Experiment gives ZnS (F-43m) a static permittivity of 8.5 (zincblende). r2SCAN0 predicts that zinc-blende ZnS (space group F-43m) has a static ε_r of 8.0.
Experimentally, SeYb (Fm-3m) has a formation enthalpy of -2.3 eV/atom (298 K, mean of second and third law, EuSe thermal functions used, Knudsen weight loss). r2SCAN+rVV10, corrected for spin-orbit coupling gives rock-salt SeYb a formation enthalpy of -2.27 eV atom⁻¹.
Experiment gives MnO4W (P2/c) a bulk modulus of 131 GPa (single crystal, high-pressure single-crystal diffraction of Macavei and Schulz). optB86b-vdW predicts that MnO4W (space group P2/c) has a K_0 of 132 GPa.
Experiment gives FeLa4S10Sb2 (phase not stated) an optical gap of 1.0 eV. HISS gives FeLa4S10Sb2 (space group Pbcm) (on the r2SCAN structure) a calculated energy gap of 2.80 eV.